Calculated properties

* carbon (R$\bar{3}$m), (0001) in-plane biaxial strain of +1.2%: LDA volume per atom 9.1 Å³/atom [experiment: unstrained C (Fd-3m): volume = 5.67 Å³/atom (293 K, diffraction)]
* rock salt calcium sulphide: r2SCAN volume per atom 23.2 Å³/atom [experiment: volume = 23.03 Å³/atom (diffraction)]
* D022 TaGa$_3$: PBEsol volume per atom 15.4 Å³/atom [experiment: volume = 16.05 Å³/atom (diffraction)]
* ordered Sn$_{0.5}$Ge$_{0.25}$Si$_{0.25}$ (P$\bar{4}$m2): GFN1-xTB (tight binding) volume per atom 27.9 Å³/atom
* indium(III) nitride, (0001) in-plane biaxial strain of +2.4%: GFN1-xTB (tight binding) volume per atom 17.9 Å³/atom [experiment: unstrained InN (P63mc): volume = 15.39 Å³/atom (diffraction)]
* B2 IrAl (Pm$\bar{3}$m): PBEsol volume per atom 13.4 Å³/atom
* delta-TiH2 (Fm-3m), at 1.5 GPa: r2SCAN volume per atom 7.1 Å³/atom [experiment: TiH2 (Fm-3m) at ambient pressure: volume = 7.42 Å³/atom (diffraction)]
* cubic barium difluoride: PBEsol+D3 volume per atom 19.2 Å³/atom [experiment: volume = 19.86 Å³/atom (diffraction)]
* zinc-blende BeS (F-43m), +1% uniaxial strain along [110]: PBEsol volume per atom 14.2 Å³/atom
* ordered Nb$_{0.5}$Ta$_{0.5}$C (R$\bar{3}$m): PBEsol volume per atom 11.0 Å³/atom
* B2 TiRu: PBE volume per atom 14.7 Å³/atom [experiment: volume = 14.42 Å³/atom (diffraction)]
* ordered Cd$_{0.5}$Mg$_{0.5}$Se (P3m1): LDA volume per atom 26.3 Å³/atom